compound	symmetry	system	method	remark	result	experimental value
ordered ZnSi0.5Ge0.5N2	Pc	-1% biaxial strain in the (001) plane	MACE-MPA-0 (machine-learned potential)	-	energy relative to the unstrained structure 2.430 meV/atom; average in-plane normal stress (+ tensile, − compressive) -3.478 GPa	-
In3As2Sb	I-4m2	-	PBEsol	-	average volume per atom 30.3 Å3/atom	-
AsSbSeTe2	R3m	-	r2SCAN+rVV10	-	average volume per atom 28.8 Å3/atom	-
ordered Zr0.25Ti0.75O2	Cm	-	revPBE	doubtful	electron band mass 2.39 m_0	-
3R-MoSSe	-	-3% biaxial strain in the (0001) plane, other dimensions held	HSE06@PBE	-	computed lowest direct bandgap 2.445 eV	-
columbite titanium dioxide	-	+3% biaxial strain in the (010) plane	Buckingham (force field)	-	energy relative to the unstrained structure 20.54 meV/atom; average in-plane normal stress (+ tensile, − compressive) 10.72 GPa	-
MoP	P63/mmc	+3% biaxial strain in the (0001) plane, other dimensions held	LDA	without LO-TO splitting	maximum zone-center phonon frequency (no LO-TO splitting) 433 cm^-1	unstrained MoP (P-6m2): highest zone-centre phonon 409 cm⁻¹ (single crystal, Raman at room temperature)
matlockite-type BaFI	-	-2.25% uniaxial strain along [110], other dimensions held	r2SCAN	-	electron band mass 0.47 m_0	-
NiFe7N2	P4/mmm	-	HSE06	-	maximum local spin moment 3.195 Bohr magnetons	-
ordered Si2.5Ge0.5N4	Pm	+1.5% uniaxial strain along [100]	PET-MAD-S 1.6 (machine-learned potential)	-	average volume per atom 10.8 Å3/atom	-
ordered GeS0.5Se0.25Te0.25	Pm	+2% biaxial strain in the (001) plane	rev-vdW-DF2	-	electron band mass 0.26 m_0	-
zinc-blende Si0.5Ge0.5	F-43m	+1% uniaxial strain along [111]	PBEsol	-	hole effective mass m_h* harmonically averaged over directions 0.143 m_0; energy relative to the unstrained structure 1.070 meV/atom; uniaxial stress (tension positive) 1.592 GPa	-
ordered LiTa0.5Nb0.5O3	R-3	-	PBE	doubtful: it includes the strain energy of another functional's geometry	formation energy per atom -2.62 eV/atom	-
TaW2MoSe8	Pmm2	+2% biaxial strain in the (010) plane, other dimensions held	GFN1-xTB (tight binding)	-	electronic density of states near the Fermi level (within about 0.4 eV) 0.287 states/eV per atom; energy relative to the unstrained structure 8.578 meV/atom; average in-plane normal stress (+ tensile, − compressive) 3.499 GPa	-
La2NiS4	I4/mmm	-1% uniaxial strain along [001]	PBE	-	average strain perpendicular to the loading direction 0.240 %	-
Cs4PbCl6	R-3c	-	PET-OMAD-S (machine-learned potential)	-	average volume per atom 36.8 Å3/atom	-